DFT results

Formula & Symmetry & System & lab value & Method & Remark & Result \\
\hline
SrCu2P4 & I4/mmm & - & - & PET-MAD-S 1.6 (machine-learned potential) & - & formation energy -0.49 eV per atom \\
rhombohedral Mg2Zn3Se4Te & #160 & - & - & MVS & - & computed band gap 1.88 eV \\
monoclinic zirconium triselenide & #11 & -2% uniaxial strain parallel to [010] & unstrained ZrSe3 (ZrSe3 type, P21/m): optical gap 1.25 eV & rVV10 & - & computed band gap 0.00 eV \\
CaPd2AsP3 & Imm2 & -1.2% biaxial strain in the (001) plane & - & BEEF-vdW & - & computed band gap 0.00 eV \\
cubic aluminium nitride & #225 & (001) biaxial strain, ε = -3.6% & AlN (F-43m): smallest direct gap 5.93 eV (film, spectroscopic ellipsometry) & mBEEF & - & computed smallest direct gap 7.029 eV \\
rhombohedral LuInTe2 & #160 & - & - & hybrid DFT (HSE06) & - & computed band gap 0.47 eV \\
CaZnGa2 & R-3m & - & - & PET-OMAD-S (machine-learned potential) & without LO-TO splitting & highest zone-center phonon 209 cm⁻¹ \\
SrPdSb & P-6m2 & - & - & rev-vdW-DF2 & - & bulk modulus 55 GPa \\